Simulation summary

| Compound | Symmetry | System | Theory | Remark | Result | observed |
|---|---|---|---|---|---|---|
| ordered MgS0.8Se0.2 | R3m | - | vdW-DF-cx | - | harmonic mean of the directional hole effective masses 0.750 m_0 | - |
| HgZn3S2Te2 | P3m1 | -2% (0001) biaxial strain | GGA-PBEsol | - | out-of-plane strain normal to (0001) 1.332 % | - |
| Cs2Ge2Cl3Br3 | Cm | - | GGA-PBE | - | bulk modulus B 9 GPa | - |
| Li3TaO4 | Pmn21 | +1% uniaxial deformation along [001] | GGA-PBEsol | - | average electron effective mass 0.67 m_0 | - |
| WS2 | P63/mmc | -1.5% (0001) biaxial strain | GFN1-xTB (tight binding) | - | strain energy 5.932 meV per atom; direction-averaged in-plane stress σ_ip (positive for tension) -3.808 GPa | - |
| ordered Ga0.5Al0.5Sb | P3m1 | - | HSE06@PBE | - | calculated VBM–CBM gap 0.73 eV | - |
| ordered Cd0.5Zn0.5S | P3m1 | - | GW (G0W0@PBE) | - | calculated VBM–CBM gap 2.27 eV | - |
| CoTe | P63/mmc | - | LDA | doubtful | density of states N(E) averaged over approximately E_F ± 0.2 eV 0.836 states/eV per atom; mean Fermi velocity ⟨v_F⟩ 3.210 10⁵ m/s | - |
| Hf4Ti2SiGeO16 | P-4m2 | - | PET-OMat-S (machine-learned potential) | - | arithmetic mean of the Voigt and Reuss shear moduli 71.50 GPa; E_VRH 192.0 GPa; elastic constant C11 352.1 GPa; elastic constant C12 93.05 GPa; elastic constant C13 136.7 GPa; elastic constant C33 404.8 GPa | - |
| HfMoO5 | Pm | -1.5% uniaxial deformation along [100] | GGA-PBE | - | harmonic mean of the directional hole effective masses 2.083 m_0; strain energy 1.351 meV per atom; uniaxial tensile stress (negative in compression) -1.932 GPa | - |
| Sn2BiNbO6 | - | 2D slab | r²SCAN | - | valence band maximum below the vacuum level 5.82 eV | - |
| Ba2YNbO6 | P4/mmm | - | MACE-MPA-0+D3(BJ) (machine-learned potential) | - | arithmetic mean of the Voigt and Reuss shear moduli 74.99 GPa; E_VRH 189.2 GPa; elastic constant C11 233.1 GPa; elastic constant C12 100.3 GPa; elastic constant C13 67.78 GPa; elastic constant C33 250.1 GPa | Ba2YNbO6 (Fm-3m): Young's modulus 217 GPa (nanoindentation) |
| ZrW2TiSi4 | Pmm2 | - | LDA | - | cell parameter a 2.975 angstrom; lattice parameter b 7.957 angstrom; lattice parameter c 5.127 angstrom; mass density 8.471 g/cm^3; avg. NN distance r_NN 2.572 angstrom | - |
| AgAlAs2P2 | C2 | - | GGA-PBE | - | harmonic mean of the directional hole effective masses 0.557 m_0 | - |
| Cu2RhPt | P3m1 | - | MACE-MPA-0 (machine-learned potential) | - | average volume per atom 13.7 Å^3/atom | - |
| Cs2BaSnBr5Cl | Amm2 | - | GGA-PBE | doubtful: it includes the strain energy of another functional's geometry | ΔE_f -1.73 eV atom⁻¹ | - |
| Zr4CN3 | Pm-3m | - | GGA-PBEsol | - | Poisson's ratio (Hill) 0.234; polycrystalline longitudinal sound velocity 8.226 km s⁻¹; S-wave velocity of the polycrystalline material 4.849 km s⁻¹; Debye temperature from elastic wave velocities 698.0 K | - |
| alpha-NaS | P-62m | -3% uniaxial strain along [1-100] | PBE+D4 | - | calculated VBM–CBM gap 0.66 eV | - |
| Zn2Al2O5 | P63/mmc | -2% (10-10) biaxial strain | SevenNet-l3i5 (machine-learned potential) | - | average volume per atom 10.4 Å^3/atom | - |
| TiTaAlC | P-3m1 | P-3m1 atomic arrangement with 0% mixed pairs | WC | - | density of states N(E) averaged over approximately E_F ± 0.4 eV 0.329 states/eV per atom | - |
| PtPd2NiGe4 | Pm | -1.5% (001) biaxial strain | PET-OMat-S (machine-learned potential) | - | average volume per atom 15.8 Å^3/atom | - |
| α-quartz GeO2 | - | - | LDA | - | average volume per atom 12.9 Å^3/atom | volume 13.54 Å³/atom (298 K, diffraction) |
| ordered Ge0.75Si0.25 | P3m1 | -1.5% (0001) biaxial strain | GGA-PBE | - | average volume per atom 22.2 Å^3/atom | - |
| ordered Hf0.5Ti0.5Ge | Pmma | - | GGA-PBE | - | average volume per atom 17.6 Å^3/atom | - |
| GaBAsSb | P3m1 | - | PET-OMAD-S (machine-learned potential) | - | average volume per atom 19.6 Å^3/atom | - |
| MnSbSe2I | C2/m | spins ferromagnetic | GGA-PBEsol | - | calculated VBM–CBM gap 0.31 eV | - |
| L10-ordered FePt | - | +0.5% (001) biaxial strain | PW91 | - | magnetization M 1.59 μB per atom | unstrained FePt (P4/mmm): net moment 1.7 μB/atom |
| PtNiSi2 | Pmc21 | - | GGA-PBEsol | - | wavenumber of the lowest-lying optical phonon at the Brillouin zone centre (negative if imaginary) 79.19 1/cm | - |
| GeSi3O8 | C2 | -1.5% uniaxial strain along [010], other dimensions held | PET-MAD-S 1.6 (machine-learned potential) | - | strain energy 0.502 meV per atom; uniaxial tensile stress (negative in compression) -0.738 GPa | - |
| CrB-type VB | - | +1.5% (001) biaxial strain | PET-OMat-S (machine-learned potential) | - | strain energy 7.898 meV per atom; direction-averaged in-plane stress σ_ip (positive for tension) 8.960 GPa | - |
| Na2SrSnO4 | P-6m2 | -1.6% uniaxial deformation along [0001] | GLLB-SC | - | calculated VBM–CBM gap 1.70 eV | - |
| MgHg2Se3 | Immm | - | PET-OMAD-S (machine-learned potential) | - | wavenumber of the lowest-lying optical phonon at the Brillouin zone centre (negative if imaginary) 36.33 1/cm | - |